How well do first-principles methods describe GdAuSn (P63mc)?

Lattice constant c. Calculations give 7.386 Å with DFT-PBEsol. Experiment gives 7.43 Å (powder X-ray diffraction).

Lattice constant a. Calculations give 4.663 Å with DFT-PBEsol. In the lab it is 4.66 Å (powder X-ray diffraction) and 4.657 Å (polycrystal, 295 K, powder X-ray diffraction).